{"formula": "SmIr₃B", "sg": "Pm-3m, cubic", "case": "biaxially strained by +0.75% in the (001) plane", "xc": "TM", "net magnetic moment μ [μB per atom]": 1.00}
{"formula": "Ca₂Sr₂SiGe", "sg": "P-4m2, tetragonal", "case": "at 4.5 GPa", "xc": "GGA-PBEsol", "volume [Å³/atom]": 29.5}
{"formula": "Mg3Pb4S7", "sg": "R-3m", "case": "+1.5% shear strain between [1-100] and [0001]", "xc": "PET-MAD-S 1.6 (machine-learned potential)", "E_strained − E_unstrained [meV/atom]": 0.759, "τ [GPa]": 0.698}
{"formula": "LaIrAg", "sg": "Imma", "xc": "r²SCAN", "E_form [eV per atom]": -0.40}
{"formula": "Rh₃Pb₂S₂", "sg": "R-3m, rhombohedral", "case": "biaxially strained by -1.6% in the (0001) plane", "xc": "r²SCAN", "out-of-plane strain normal to (0001) [%]": 1.529}
{"formula": "FeCo₃Ni₃", "sg": "R3m, rhombohedral", "xc": "r²SCAN", "average DOS within approximately ±0.2 eV of the Fermi level [states/eV per atom]": 0.988, "spin polarisation near the Fermi level [%]": -73.69, "maximum site-projected spin moment [Bohr magnetons]": 2.744}
{"formula": "K₂InBr₄Cl", "sg": "I4mm, tetragonal", "xc": "CAM-B3LYP", "theoretical minimum direct energy gap [eV]": 6.599}
{"formula": "Ca₃Ga₄Si₂", "sg": "C2/m, monoclinic", "xc": "LDA", "remark": "doubtful: it includes the strain energy of another functional's geometry", "E_form [eV per atom]": -0.56}
{"formula": "Ni₆In₂Sn₄BiSb", "sg": "P1, triclinic", "xc": "N12", "average DOS within approximately ±0.4 eV of the Fermi level [states/eV per atom]": 0.473}
{"formula": "C₂H₁₂B₂N₂", "sg": "P2₁/c, monoclinic", "case": "at 2 GPa", "xc": "LDA", "theoretical minimum direct energy gap [eV]": 6.048}
{"formula": "CdZnSSe", "sg": "P6₃mc, hexagonal", "xc": "GGA-PBEsol", "bulk modulus [GPa]": 63}
{"formula": "K₂Al₃", "sg": "I4/mmm, tetragonal", "xc": "r²SCAN", "remark": "doubtful", "harmonic mean of the directional hole effective masses [m₀]": 0.550}
{"formula": "trilithium phosphate", "sg": "I-42m, tetragonal", "xc": "WC", "remark": "doubtful", "harmonic mean of the directional hole effective masses [m₀]": 4.227}
{"formula": "InSbTe₃", "sg": "Cmc2₁, orthorhombic", "xc": "HSE06+D3", "volume [Å³/atom]": 32.4}
{"formula": "C₂Br₃N", "sg": "Cmc2₁, orthorhombic", "case": "at 3 GPa", "xc": "LDA", "theoretical minimum direct energy gap [eV]": 2.134}
{"formula": "Sn3Si4C2Ge5", "sg": "R3m", "xc": "r²SCAN", "E_form [eV per atom]": 0.40}
{"formula": "HfTiVSe₆", "sg": "P3m1, trigonal", "xc": "rev-vdW-DF2", "net magnetic moment μ [μB per atom]": 0.12}
{"formula": "ScNbMnFe", "sg": "P4₂/mmc, tetragonal", "case": "biaxially strained by +3% in the (001) plane", "xc": "r²SCAN", "average DOS within approximately ±0.2 eV of the Fermi level [states/eV per atom]": 0.872, "spin polarisation near the Fermi level [%]": -24.43, "maximum site-projected spin moment [Bohr magnetons]": 3.283}
{"formula": "BaMg2Si2O7", "sg": "C2/c", "case": "+1.5% biaxial strain in the (001) plane", "xc": "r²SCAN", "wavenumber of the lowest-lying optical phonon at the Brillouin zone centre (negative if imaginary) [cm-1]": 55.17}
{"formula": "Fe₅CoNi", "sg": "Cm, monoclinic", "case": "biaxially strained by -3% in the (100) plane", "xc": "GGA-PBEsol", "volume [Å³/atom]": 10.8}
{"formula": "TiO2(B)", "sg": "C2/m", "case": "+0.5% uniaxial strain along [100]", "xc": "rigid-ion Morse (force field)", "remark": "doubtful: it relaxed to a cell whose proportions differ from the given one's by over 8%", "E_strained − E_unstrained [meV/atom]": 0.025, "uniaxial stress (tension positive) [GPa]": 0.187}
{"formula": "FePd", "sg": "Pm-3m", "xc": "vdW-DF-cx", "remark": "not the ground state", "net magnetic moment μ [μB per atom]": 1.68, "experiment": "Fe0.5Pd0.5 (alloy, Fm-3m): saturation moment per atom = 1.586 μB"}
{"formula": "CdHg₂ZnTe₄", "sg": "I-4, tetragonal", "case": "biaxially strained by -1.6% in the (001) plane", "xc": "r²SCAN", "E_strained − E_unstrained [meV/atom]": 2.588, "average in-plane stress (σxx + σyy)/2 (tensile > 0) [GPa]": -0.749}
{"formula": "Sr₂IrInO₆", "sg": "C2/m, monoclinic", "xc": "vdW-DF-C09", "net magnetic moment μ [μB per atom]": 0.20}
{"formula": "Sn₃Si₃C₄Ge₂", "sg": "P3m1, trigonal", "xc": "HSE", "average DOS within approximately ±0.4 eV of the Fermi level [states/eV per atom]": 0.110}
{"formula": "Ta₅Hf₄Ni", "sg": "P4/mmm, tetragonal", "xc": "r²SCAN", "calculated density [g/cm^3]": 14.74, "mean distance to the closest neighbouring atom [Å]": 2.858, "unit-cell edge length a [Å]": 2.940, "lattice constant c [Å]": 21.86, "mean bond length between the Hf site and its 8 nearest neighbours [Å]": 3.017}
{"formula": "W₂MoSe₆", "sg": "P-6m2, hexagonal", "case": "+1.5% biaxial strain in (0001), no Poisson relaxation", "xc": "GFN1-xTB (tight binding)", "remark": "doubtful: it relaxed to a cell whose proportions differ from the given one's by over 8%", "harmonic mean of the directional hole effective masses [m₀]": 0.730, "E_strained − E_unstrained [meV/atom]": 4.932, "average in-plane stress (σxx + σyy)/2 (tensile > 0) [GPa]": 2.620}
{"formula": "Sr₃Al₂Cd₄", "sg": "C2/m, monoclinic", "xc": "PET-OMat-S (machine-learned potential)", "bulk modulus [GPa]": 32}
{"formula": "LaAlTiO₅", "sg": "C2/c, monoclinic", "case": "biaxially strained by -3% in the (001) plane", "xc": "GGA-PBEsol", "volume [Å³/atom]": 11.9}
{"formula": "PbTi₂SnO₆", "sg": "Fm-3m, cubic", "xc": "SevenNet-l3i5 (machine-learned potential)", "wavenumber of the lowest-lying optical phonon at the Brillouin zone centre (negative if imaginary) [cm-1]": -200.4}
{"formula": "Mg3PdAu5Zn3", "sg": "Imm2", "xc": "HSEsol", "theoretical VBM–CBM gap [eV]": 0.00}
{"formula": "Au7Ni2", "sg": "P-31m", "xc": "LDA", "average DOS within approximately ±0.2 eV of the Fermi level [states/eV per atom]": 0.622}